Calculated properties

Calculations on alpha-Sn (space group Fd-3m) (-1% biaxial strain in the (110) plane) with r2SCAN meta-GGA yield a density of states N(E) averaged over approximately E$_{F}$ ± 0.2 eV of 0.029 states/eV per atom, an E$_{strain}$ of 2.004 meV/atom and an average in-plane stress (σ$_{xx}$ + σ$_{yy}$)/2 (tensile > 0) of -0.916 GPa.
Experimentally, Al0.75Ga0.25N (alloy, wurtzite, P63mc) has a band gap of 5.25 eV (film, 300 K, deep-UV photoluminescence). With DD-RSH-CAM, we obtain for GaAl$_{3}$N$_{4}$ (space group Cm, monoclinic) a calculated band-gap energy of 5.6 eV.
With DFT (PBEsol), we obtain for In$_{5}$N$_{2}$P$_{2}$Sb (space group R3m, rhombohedral) (remark: without LO-TO splitting) a highest optical phonon frequency at Γ of 515 cm⁻¹.
With HSE06 hybrid DFT, we obtain for Pb$_{3}$SnSeTe$_{3}$ (space group P4/mmm, tetragonal) a calculated minimum vertical band gap of 0.158 eV.
With DFT (PBEsol), we obtain for A15 V$_{3}$Au (space group Pm-3n, cubic) a density of states N(E) averaged over approximately E$_{F}$ ± 0.4 eV of 1.411 states/eV per atom.
In experiments on unstrained Mg2Si (Fm-3m), the highest zone-centre phonon is 267 cm⁻¹ (at 300 K). With r2SCAN meta-GGA, we obtain for beta-magnesium silicide (+1.2% uniaxial strain along [001]) (remark: without LO-TO splitting) a highest optical phonon frequency at Γ of 280 cm⁻¹.
With BEEF-vdW, we obtain for SrMg$_{4}$Sc (space group F-43m, cubic) (+2.4% uniaxial strain along [110]) a volume of 27 Å³ per atom.
With r2SCAN0, we obtain for Mg5CdS6 (space group C2/m) a calculated band-gap energy of 4.2 eV.
With DFT-LDA, we obtain for CdCuZn2 (space group P4/mmm) (remark: doubtful) a mean carrier speed at the Fermi energy of 12.22 10⁵ m/s.
With r2SCAN+D4, we obtain for Cs$_{2}$SiAs$_{2}$ (space group Ibam, orthorhombic) (remark: doubtful: it includes the strain energy of another functional's geometry) an E$_{form}$ of -0.6 eV/atom.
With r2SCAN meta-GGA, we obtain for KNaTl$_{2}$I$_{4}$ (space group P2/m, monoclinic) (+3% uniaxial strain along [100]) a lowest ω$_{opt}$(Γ) (< 0 if imaginary) of 22.28 cm⁻¹, an average high-frequency dielectric constant of 3.849 and a static refractive index n(0) averaged over directions of 1.962.
Calculations on Hf$_{2}$BC (space group Amm2, orthorhombic) with DFT (PBEsol) yield a lowest ω$_{opt}$(Γ) (< 0 if imaginary) of 154.5 cm⁻¹.
Calculations on MgPb2SnS4 (space group P2/m) (+2.4% uniaxial strain along [100], other dimensions held) with r2SCAN meta-GGA (remark: doubtful: the gap is so narrow that the bands may be crossed or inverted) yield a calculated band-gap energy of 0.0 eV.
With r2SCAN+SOC, we obtain for V$_{3}$Zn (space group P4/mmm, tetragonal) a calculated band-gap energy of 0.0 eV.
With HISS, we obtain for RuIr$_{3}$ (space group Fmmm, orthorhombic) a calculated band-gap energy of 0.0 eV.
Calculations on Ca$_{3}$Zn$_{2}$Ga (space group P4/mmm, tetragonal) (+1% biaxial strain in the (100) plane, other dimensions held) with HSE06 hybrid DFT yield a calculated band-gap energy of 0.0 eV.
Calculations on Al4N3P (space group P-43m) (at 16 GPa) with DFT (PBEsol) (remark: doubtful: two programs disagree under PBEsol) yield a κ$_{l}$,avg (300 K) of 80.34 W/m·K and an average κ$_{L}$ at 300 K (isotopically pure) of 80.37 W/m·K.
With PBEsol+D3(BJ), we obtain for PbZn$_{3}$Se$_{2}$Te$_{2}$ (space group Cm, monoclinic) an E$_{form}$ of -0.3 eV/atom.
Calculations on NaLiTe (space group F-43m, cubic) with DFT (PBEsol) yield a direction-averaged hole mass m$_{h}$ (harmonic mean) of 0.555 mₑ, an isotropic shear modulus μ (Hill approximation) of 10.47 GPa, a VRH Young's modulus of 27.27 GPa, a second-order elastic constant C$_{11}$ of 39.39 GPa and a second-order elastic constant C$_{12}$ of 14.92 GPa.
With HSE06 hybrid DFT, we obtain for CaCdGe (space group P4/nmm, tetragonal) (on the lattice of CaMgGe) a density of states N(E) averaged over approximately E$_{F}$ ± 0.2 eV of 0.135 states/eV per atom.
With PET-MAD-S 1.6 (machine-learned potential), we obtain for In$_{2}$Al$_{2}$P$_{3}$Sb (space group R3m, rhombohedral) (on the lattice of Ga2Al2P3Sb) (remark: without LO-TO splitting) a highest optical phonon frequency at Γ of 490 cm⁻¹.
With vdW-DF-cx, we obtain for TaNi2As2 (space group P-3m1) a volume of 15 Å³ per atom.
Calculations on VNbCSn (space group P-3m1, trigonal) with r2SCAN meta-GGA yield a basal-plane resistivity due to electron-phonon scattering at 300 K of 20.41 μΩ·cm, a c-axis ρ$_{e}$-ph at 300 K of 51.02 μΩ·cm, a λ of 0.516 and an electron mean free path λ (300 K) of 4.874 nm.
Calculations on LaScNi$_{2}$Al$_{2}$ (space group P-3m1, trigonal) with MACE-MPA-0 (machine-learned potential) yield a K$_{0}$ of 67 GPa.